Simulation summary

1. GaAl2BN4 in P-6m2: MACE-MPA-0+D3(BJ) (machine-learned potential) (remark: doubtful: it relaxed to a cell whose proportions differ from the given one's by over 8%) E_f -0.4 eV/atom
2. Ti2Ag in I4/mmm: PBEsol (ρλ)_ab 14.64 10⁻¹⁶ Ω m², ρ × λ parallel to the c axis 10.10 10⁻¹⁶ Ω m²
3. TiBiFe2O6 in R3, -1% biaxial strain in the (0001) plane: MACE-MPA-0 (machine-learned potential) volume 12 A^3/atom
4. V2O5 in Pmma, cell parameters taken from Ta2O5: revTPSS DOS within ~0.4 eV of E_F 0.214 states/eV per atom
5. CoCl2, two-dimensional crystal: PBE ionization potential 6.3 eV
6. ordered Ge0.75Si0.25O2 in C2: PBE volume 16 A^3/atom
7. Na4SrSe2F2 in P4/mmm: PBE+D4 computed energy band gap 1.2 eV
8. GeSb2Se4, two-dimensional crystal, under an in-plane biaxial strain of -0.75%: rev-vdW-DF2 computed energy band gap 0.1 eV
9. ordered Sn0.1Ge0.8Si0.1 in Cm, -1.5% (001) biaxial strain: PBEsol strain-induced change in total energy 4.520 meV/atom, mean in-plane stress σ_∥ (positive = tensile) -2.084 GPa
10. VCl3, sheet, +2.4% biaxial strain in its plane: SevenNet-0 (machine-learned potential) strain-induced change in total energy 2.985 meV/atom, avg. in-plane σ_2D (tension > 0) 0.489 N/m
11. CrNbO4 in Cmmm, ↑↓↑↓ spin stacking of (110) planes: PBE computed energy band gap 0.0 eV [lab value: CrNbO4 (alloy, P42/mnm): band gap = 2.39 eV (UV-vis diffuse reflectance)]
12. N-phase NaNbO3: PBEsol volume 12 A^3/atom [lab value: volume = 11.93 Å³/atom (84 K, diffraction)]
13. ordered Mg0.5Cd0.5CoO2 in Pm: PBE (remark: not the ground state) density 5.028 g/cc, mean nearest-neighbor separation 2.004 Å, a-axis length 5.402 Å, length of lattice vector b 3.344 Å, c-axis length 5.823 Å, lattice parameter β (conventional cell) 90.15 °
14. AuMnC2O6 in R-3, at 10 GPa: LDA ΔV/V_0 -8.152 %
15. Cd2SnSe2Te in Imm2: PBEsol density 6.931 g/cc, mean nearest-neighbor separation 2.872 Å, a-axis length 4.155 Å, length of lattice vector b 5.855 Å, c-axis length 12.39 Å, average distance from the Cd site to its 6 nearest neighbors 2.911 Å
16. BaSr2Hf3O9 in P-3m1: mBJ computed minimum direct energy gap 5.383 eV